DFT results

formula; space group; case; functional; remark; result; lab value
PtSeTe; P3m1; -; rev-vdW-DF2; -; "cell length a 3.940 angstrom; cell length c 5.047 angstrom"; -
Hg₂CdMg₂S₅; I-4m2; (100)-oriented surface, 6.1 Å thick layer; HSEsol; doubtful: the cells may differ in a second way, such as a distortion that only some of them made, so their differences needn't come from the stated change; calculated lowest direct bandgap 2.438 eV; -
NiCu5; P4/mmm; (110) surface, 5.3 Å film; EAM (force field); -; γ_surf 2.21 J/m2; -
K2GeF6; P-3m1; -; PBEsol; -; static k value 7.5; -
NaAs; P212121; (100) surface, 14.8 Å film; HSE03; doubtful: the step to a band edge, which was taken from another method's bands, may not hold here; valence band maximum below the vacuum level 3.83 eV; -
B₂PN; -; freestanding sheet; PBEsol; doubtful: the cell and its end members may not have kept one structure; alloy formation energy referenced to the corresponding BN and BP sheets 401.6 meV atom⁻¹; -
NbMoAs₂; P-3m1; (10-10)-oriented surface, 8.6 Å thick layer; r2SCAN+SOC; doubtful: it includes the strain energy of another functional's geometry; γ_surf 1.45 J/m2; -
K2TaCl6; I4/mmm; -; LDA; doubtful: the average over energy may be far from the value at the Fermi level itself, and can even change the other way; DOS near EF (about ±0.4 eV) 0.533 states/eV per atom; -
PtPdGe2; P21/m; (010) surface, 3.6 Å film; LDA; -; DOS near EF (about ±0.2 eV) 0.391 states/eV per atom; -
ordered InSe₀.₅S₀.₅; R3m; freestanding sheet, 2-layer stack; PBE+D3(BJ); doubtful; valence band maximum below the vacuum level 6.02 eV; -
In2Ga2As3P; Pm; -; PBE; -; mean atomic volume 25.8 Å³/atom; -
half-Heusler NiScSb; F-43m; neutral Sc monovacancy (VSc), 24-site supercell, all Δμ = 0 relative to the elemental phases; LDA; doubtful: it includes the strain energy of another functional's geometry; defect formation enthalpy ΔHf 4.40 eV; -
Al₈Cd₂PtNi; P2/m; -; PBEsol; -; "average distance from Pt to its 8 nearest neighbors 2.545 angstrom; average distance from Ni to its 8 nearest neighbors 2.450 angstrom"; -
Sn₂AuCoHf₂; R3m; (11-20)-oriented surface, 6.6 Å thick layer; PBEsol; -; work function φ 4.51 eV; -
ordered Zr₀.₅Ti₀.₅Si; Pmn2₁; (010)-oriented surface, 6.8 Å thick layer; PBE; -; "mean distance to the closest neighbouring atom 2.502 angstrom; distance between the top and bottom atomic planes of the slab 5.188 angstrom; separation of the closest pair of atoms 2.418 angstrom"; -
GeBiSbTe₄; C2/m; neutral Te-on-Ge antisite (TeGe) (site 1 of 2), 42-site supercell, all Δμ = 0 relative to the elemental phases; MACE-MPA-0 (machine-learned potential); doubtful: it includes the strain energy of another functional's geometry; defect formation enthalpy ΔHf 0.58 eV; -
rock-salt LiCl; -; neutral H at an interstitial site (Hᵢ), calculated in a cell of 32 atoms; PBE; -; "total magnetic moment per cell 1 μ_B; largest atomic spin magnetic moment 0.312 μ_B"; -
monoclinic Ga₂O₃; -; (100)-oriented surface, 18.2 Å thick layer; HSE06@PBE; -; E_vac − E_CBM 4.75 eV; electron affinity 4 eV (single crystal, (100) face, photoemission spectroscopy)
SnNi₃; Pmmn; neutral Ni monovacancy (VNi) (site 2 of 2), supercell size: 32 atoms, chemical potential limit: Sn-rich; AM05; doubtful: it includes the strain energy of another functional's geometry; defect formation enthalpy ΔHf 0.58 eV; -
WHfN₂; P-6m2; -; PBE; -; "DOS near EF (about ±0.2 eV) 0.171 states/eV per atom; mean Fermi velocity ⟨vF⟩ 2.636 10⁵ m/s"; -
Rh2O3(II)-type In₂O₃; -; (100)-oriented surface, 8.0 Å thick layer; PBEsol; -; "mean distance to the closest neighbouring atom 2.095 angstrom; distance between the top and bottom atomic planes of the slab 6.282 angstrom; separation of the closest pair of atoms 2.062 angstrom"; -
WSe2; -; neutral Se-on-W antisite in a sheet, 36-atom cell, W-rich; PET-OMat-S (machine-learned potential); -; defect formation enthalpy ΔHf 5.05 eV; -
ordered Ga₀.₅Al₀.₅P; I-42d; (110)-oriented surface, 5.8 Å thick layer; PBE; -; E_vac − E_CBM 5.10 eV; -
IrS₂; Pa-3; (001)-oriented surface, 8.5 Å thick layer; PBEsol; -; calculated electronic band gap 0.00 eV; bulk IrS2 (Pnma): optical gap 0.9 eV (298 K)
SnAgAu₂; Cmcm; -; PBEsol; -; "cell length a 5.895 angstrom; lattice parameter b 10.25 angstrom; cell length c 4.928 angstrom; density ρ 13.85 g/cm^3; mean distance to the closest neighbouring atom 2.865 angstrom; separation of the closest pair of atoms 2.856 angstrom"; -
FeLaSi; -; (100)-oriented film, ~8 Å thick, indexed on the ordered crystal's axes, outermost La replaced by Y; PBEsol; -; work function φ 3.33 eV; -
Ga2Te3; Cc; (010) surface, 12.9 Å film; PBE; -; E_vac − E_CBM 4.31 eV; -
ordered AlAs₀.₅Sb₀.₅; Cm; (010)-oriented surface, 5.3 Å thick layer; PBEsol; -; γ_surf 0.36 J/m2; -
costibite CoSbS; Pmn2₁; (100)-oriented surface, 8.9 Å thick layer; PBE; doubtful: it includes the strain energy of another functional's geometry; γ_surf 1.06 J/m2; -
PdAgCo₂; P2/m; -; EAM (force field); -; mean atomic volume 13.7 Å³/atom; -
Al₂GaP₃; P3m1; (11-20)-oriented surface, 5.8 Å thick layer; AM05; -; calculated lowest direct bandgap 0.521 eV; -
SiO2; Pna21; (010) surface, 14.2 Å film; r²SCAN; -; E_vac − E_CBM 3.76 eV; SiO2 (amorphous): electron affinity 0.9 eV (298 K)